MoNbAs3 (space group C2/m) (-1.6% biaxial strain in the (100) plane) was studied in r2SCAN, where its d$_{max}$ from Mo to its first coordination shell equals 2.620 Å and its lattice strain perpendicular to the (100) planes equals 0.703 %.
Within rVV10, C$_{2}$H$_{8}$ClN$_{5}$O (space group P$\bar{1}$) (-3% uniaxial strain along [001]) (remark: doubtful) is found to have a m$_{e}$* of 4.08 m_e.
Cr$_{2}$Se$_{3}$ (space group P$\bar{3}$1c) (+2% biaxial strain in the (0001) plane) was studied in r2SCAN, where its unit cell dimension a equals 6.458 Å, its lattice parameter c equals 11.60 Å, its density ρ equals 5.407 g/cm3, its mean NN distance equals 2.542 Å, its shortest Cr–X distance (X in the first shell) equals 2.537 Å and its d$_{max}$ from Cr to its first coordination shell equals 2.576 Å. In the lab, unstrained Cr2Se3 (M (monoclinic, I2/m), C2/m) shows a density of 5.84 g/cm³ (X-ray density).
Within PBEsol, LiLuCl$_{4}$ (space group I4$_{1}$/a) (+2.4% biaxial strain in the (100) plane) (remark: doubtful) is found to have a hole eff. mass (directional harmonic avg.) of 2.421 m_e.
Within HSE06, WRu$_{8}$ (space group I4/mmm) (remark: doubtful: it includes the strain energy of another functional's geometry) is found to have an E$_{f}$ of 0.13 eV/atom.
Cd$_{2}$GeSiN$_{4}$ (space group I$\bar{4}$2m) (+1.5% biaxial strain in the (001) plane) was studied in LDA, where its calculated E$_{g}$ (direct) equals 0.612 eV.
Within r2SCAN, MgCu4In (space group F-43m) is found to have a unit cell dimension a of 6.989 Å, a density ρ of 7.651 g/cm3 and a mean NN distance of 2.609 Å. Experiment gives it a = 7.059 Å (diffraction).
Pd$_{4}$Co$_{5}$ (space group I4/mmm) (spins ferromagnetic) was studied in LDA (VWN), where its DOS within ~0.2 eV of E$_{F}$ equals 0.957 states/eV per atom, its spin polarization ratio near the Fermi energy equals -69.05 % and its maximum local spin moment equals 1.833 Bohr magnetons.
MnIr$_{3}$O$_{8}$ (space group R$\bar{3}$m) was studied in rev-vdW-DF2+SOC, where its net magnetic moment μ equals 0.20 Bohr magnetons per atom.
La$_{2}$FeAlS$_{6}$ (space group Fm$\bar{3}$m) was studied in PBEsol, where its DOS within ~0.2 eV of E$_{F}$ equals 0.532 states/eV per atom and its spin polarization ratio near the Fermi energy equals -67.72 %.
lonsdaleite Si (-3.6% biaxial strain in the (11-20) plane, other dimensions held) was studied in LDA, where its strain energy E$_{s}$ equals 40.87 meV atom⁻¹ and its mean in-plane stress (negative in compression) equals -9.883 GPa.
Within BEEF-vdW, AgPbTeF (space group P4/nmm) is found to have a lowest optical phonon frequency at Γ (imaginary shown as negative) of 23.16 cm-1.
Within GW (G₀W₀@r2SCAN), Sc$_{4}$Ag$_{4}$Te$_{7}$Se (space group R3m) is found to have a calculated energy band gap of 1.33 eV.
Within PBEsol, double perovskite Ba2MnWO6 (space group Fm-3m) (remark: not the ground state) is found to have a net magnetic moment μ of 0.50 Bohr magnetons per atom.
Within PBEsol, IrBO$_{3}$ (space group R$\bar{3}$c) is found to have a density ρ of 9.133 g/cm3, a mean NN distance of 1.513 Å, a unit cell dimension a of 4.686 Å and an average nearest-neighbor distance at the 6-coordinate Ir site of 2.049 Å.
Within PBEsol+D3(BJ), SrCaMgPAs (space group Cmc21) (+3.6% biaxial strain in the (100) plane, other dimensions held) is found to have a m$_{e}$* of 0.15 m_e.